[WC] Y2CF2 (P-3m1), (11-20) surface, 7.3 Å film: calculated band gap = 1.46 eV
[MS0] HgSe2TeZn2 (P3m1), (11-20) face, 4.2 Å film (remark: doubtful: it includes the strain energy of another functional's geometry): surface energy = 0.18 J/m2
[BEEF-vdW] PtSnTe (Pca21), (100) surface, 13.0 Å film: work function = 4.79 eV
[PBEsol] GeHgSe (P3m1): volume = 23.1 Å³/atom
[HSE06] GaIr2Zn (P4/mmm), (110) face, 8.5 Å film: work function = 4.90 eV
[HSE06] Li2O6RuSn (Pnn2) (remark: doubtful): calculated band gap = 1.07 eV
[r²SCAN] CoMoRuTi3 (P4mm), neutral missing ruthenium atom, 24-atom cell: mean outward shift of the defect site's first shell of neighbours = -0.007 Å, largest shift of a host atom = 0.043 Å
[LDA] TaNb2AlB8 (P6/mmm), W substituting for Ta, 1 in 4: density of states within about 0.4 eV of the Fermi level = 0.261 states/eV per atom
[r²SCAN] C15 NbCo2 (Fd-3m), Mg substituting for Co, 1 in 16: density of states within about 0.4 eV of the Fermi level = 1.372 states/eV per atom
[HSE06] AgAlO2 (Pna21), Zn substituting for Al, 1 in 8: calculated widest gap near the Fermi level = 1.356 eV, calculated gap between filled and empty levels = 0.607 eV, net spin moment of the cell = 1 μB, largest spin moment on one atom = 0.412 μB [experiment: undoped AgAlO2 (Pna21): band gap 2.83 eV]
[r²SCAN] Ag4CuLa5 (P4/mmm), (110) face, 7.8 Å film: work function = 2.95 eV
[r²SCAN] S2SeTe2Zn5 (I-4m2), (100) face, 8.1 Å film: surface energy = 0.36 J/m2
[PBEsol] Ca5Zn4Ge (P4/mmm), (110) surface, 5.1 Å film: work function = 2.73 eV
[PET-OMat-S (machine-learned potential)] IGZO (R3m), rhenium substituting for gallium, 1 in 4: substitution energy = 4.60 eV
[r²SCAN+SOC] Al2NTi6 (P-3m1), germanium substituting for aluminum, 1 in 6: substitution energy = -0.53 eV
[r²SCAN+D3(BJ)] Ti3MoC4 (C2/m): density of states within about 0.2 eV of the Fermi level = 0.308 states/eV per atom
[r²SCAN+D3(BJ)] titanium ditelluride (P63mc), neutral hydrogen interstitial, 24-atom cell: largest shift of a host atom = 0.295 Å
[WC] CaRhSb2 (P4/nmm) (remark: doubtful): density of states within about 0.2 eV of the Fermi level = 0.719 states/eV per atom
[HSE06] La2MgNbO6 (R-3), (11-20) face, 5.7 Å film: ionization potential = 3.24 eV
[r²SCAN] Pd3PtSi4Sr2 (C222), neutral nitrogen interstitial, 30-atom cell: largest shift of a host atom = 0.582 Å
[r²SCAN] CMgTi2 (R3m), (11-20) face, 6.1 Å film: work function = 3.28 eV
[LDA] Hf2In3Mg (P4/mmm): density of states within about 0.4 eV of the Fermi level = 0.506 states/eV per atom
[PBEsol] C4TaTi7 (R3m), neutral missing carbon atom (next to 6 Ti), 24-atom cell: density of states within about 0.4 eV of the Fermi level = 0.733 states/eV per atom
[PBEsol] MoTa6 (I4/mmm), (001) face, 11.5 Å film: surface energy = 2.90 J/m2